1. MgIrLi2 (F-43m): PET-MAD-S 1.6 (machine-learned potential) Voigt–Reuss–Hill shear modulus 23.77 GPa, Young's modulus (Voigt–Reuss–Hill average) 63.81 GPa, ΔE relative to I4/mmm -14.99 meV/atom, ν_VRH 0.343
2. hexagonal W3GaC2 (#194): PET-OMat-S (machine-learned potential) Voigt–Reuss–Hill shear modulus 96.88 GPa, Young's modulus (Voigt–Reuss–Hill average) 253.9 GPa, C11 339.3 GPa, C12 133.9 GPa, C13 186.9 GPa, C33 317.2 GPa
3. tetragonal Mg4Au3Sb (#139): PET-MAD-S 1.6 (machine-learned potential) (remark: doubtful: it relaxed to a cell whose proportions differ from the given one's by over 8%) Voigt–Reuss–Hill shear modulus 13.38 GPa, Young's modulus (Voigt–Reuss–Hill average) 37.60 GPa, C11 96.52 GPa, C12 37.50 GPa, C13 63.39 GPa, C33 75.01 GPa
4. Cu3AlTe4 (I-42m): PET-OMAD-S (machine-learned potential) Voigt–Reuss–Hill shear modulus 9.26 GPa, Young's modulus (Voigt–Reuss–Hill average) 26.37 GPa, C11 65.07 GPa, C12 54.16 GPa, C13 54.00 GPa, C33 66.68 GPa
5. In2BiSbO8 (Immm): MACE-MPA-0 (machine-learned potential) Voigt–Reuss–Hill shear modulus 63.72 GPa, Young's modulus (Voigt–Reuss–Hill average) 166.4 GPa, ν_VRH 0.306, longitudinal sound velocity vl (polycrystalline) 5.653 km s⁻¹, transverse elastic wave velocity in the polycrystal 2.991 km s⁻¹, Debye temperature ΘD from the average sound velocity 419.3 K
6. orthorhombic ScPt2Sn (#63): GGA-PBEsol Voigt–Reuss–Hill shear modulus 46.45 GPa, Young's modulus (Voigt–Reuss–Hill average) 125.8 GPa, ν_VRH 0.354, longitudinal sound velocity vl (polycrystalline) 4.034 km s⁻¹, transverse elastic wave velocity in the polycrystal 1.918 km s⁻¹, Debye temperature ΘD from the average sound velocity 244.2 K
7. tetragonal KMg4Bi3 (#123): PET-OMat-S (machine-learned potential) Voigt–Reuss–Hill shear modulus 7.11 GPa, Young's modulus (Voigt–Reuss–Hill average) 19.05 GPa, C11 45.10 GPa, C12 9.02 GPa, C13 10.61 GPa, C33 30.33 GPa
8. tetragonal Mg2CuInS4 (#121): r²SCAN Voigt–Reuss–Hill shear modulus 23.20 GPa, Young's modulus (Voigt–Reuss–Hill average) 62.31 GPa, C11 83.24 GPa, C12 58.50 GPa, C13 56.88 GPa
9. orthorhombic BeHg2SSe2 (#44): GGA-PBEsol Voigt–Reuss–Hill shear modulus 18.51 GPa, Young's modulus (Voigt–Reuss–Hill average) 50.50 GPa, ν_VRH 0.364, longitudinal sound velocity vl (polycrystalline) 3.485 km s⁻¹, transverse elastic wave velocity in the polycrystal 1.609 km s⁻¹, Debye temperature ΘD from the average sound velocity 189.1 K
10. trigonal ordered Ba0.5Sr0.5AgP (#164): LDA Voigt–Reuss–Hill shear modulus 43.91 GPa, Young's modulus (Voigt–Reuss–Hill average) 109.2 GPa, C11 157.4 GPa, C12 50.88 GPa, C13 40.10 GPa, C33 89.28 GPa
11. rock-salt tin monosulfide (#225): MACE-MPA-0 (machine-learned potential) Voigt–Reuss–Hill shear modulus 21.04 GPa, Young's modulus (Voigt–Reuss–Hill average) 56.29 GPa, C11 117.5 GPa, C12 28.08 GPa, C44 12.02 GPa, ν_VRH 0.338; vs experiment: SnS (Pnma): shear modulus = 23.1 GPa (at room temperature, from the speeds of sound, on a sintered polycrystal), Young's modulus = 39.6 GPa (ultrasonic pulse echo), Poisson's ratio = 0.37 (ultrasonic pulse echo)
12. orthorhombic PbGe2Si5 (#25): GGA-PBEsol Voigt–Reuss–Hill shear modulus 44.92 GPa, Young's modulus (Voigt–Reuss–Hill average) 111.9 GPa, ν_VRH 0.246, longitudinal sound velocity vl (polycrystalline) 5.436 km s⁻¹, transverse elastic wave velocity in the polycrystal 3.156 km s⁻¹, Debye temperature ΘD from the average sound velocity 368.3 K